Simulation summary

Mo2RuCu [P4mm] / PET-OMat-S (machine-learned potential) (remark: without LO-TO splitting) / highest phonon wavenumber at q = 0 (without LO–TO splitting): 218 cm^-1
ReSSe [R3m] / optB88-vdW (remark: without LO-TO splitting) / highest phonon wavenumber at q = 0 (without LO–TO splitting): 351 cm^-1
ScSb3STe5 [R3m] / MACE-MPA-0+D3(BJ) (machine-learned potential) (remark: without LO-TO splitting) / highest phonon wavenumber at q = 0 (without LO–TO splitting): 230 cm^-1
Sn2WCrS8 [Pmm2] / PET-OMat-S (machine-learned potential) (remark: without LO-TO splitting) / highest phonon wavenumber at q = 0 (without LO–TO splitting): 476 cm^-1
Ti2HfCN2 [I4/mmm] / DFT (PBEsol) (remark: without LO-TO splitting) / highest phonon wavenumber at q = 0 (without LO–TO splitting): 654 cm^-1
β′-AgMg / r2SCAN meta-GGA (remark: without LO-TO splitting) / highest phonon wavenumber at q = 0 (without LO–TO splitting): 206 cm^-1
Li5InP [P4/mmm] / DFT (PBE) (remark: without LO-TO splitting) / highest phonon wavenumber at q = 0 (without LO–TO splitting): 453 cm^-1
ordered Cd0.25Zn0.25Hg0.5Te [P-42m], uniaxially strained by +3% along [001], zero transverse strain / DFT-LDA (remark: without LO-TO splitting) / highest phonon wavenumber at q = 0 (without LO–TO splitting): 164 cm^-1
VS2 [P-3m1], +2.4% biaxial strain in the (0001) plane / DFT-LDA (remark: without LO-TO splitting) / highest phonon wavenumber at q = 0 (without LO–TO splitting): 424 cm^-1; vs experimental value: unstrained VS2 (P-3m1): highest zone-centre phonon 390 cm⁻¹ (powder, 5 K, far-infrared absorption in a CsI pellet)
GaAl2PAs2 [I-4m2], +2% equibiaxial strain in (001) / GFN1-xTB (tight binding) (remark: without LO-TO splitting) / highest phonon wavenumber at q = 0 (without LO–TO splitting): 377 cm^-1
In3PAs2 [I-4m2] / GFN1-xTB (tight binding) (remark: without LO-TO splitting) / highest phonon wavenumber at q = 0 (without LO–TO splitting): 331 cm^-1
Sb2Te3 [R-3m], (0001) in-plane biaxial strain of +2%, no out-of-plane cell relaxation / PBE+D3(BJ) (remark: without LO-TO splitting) / highest phonon wavenumber at q = 0 (without LO–TO splitting): 160 cm^-1; vs experimental value: unstrained Sb2Te3 (rhombohedral, R-3m): highest zone-centre phonon 165 cm⁻¹ (Raman spectroscopy)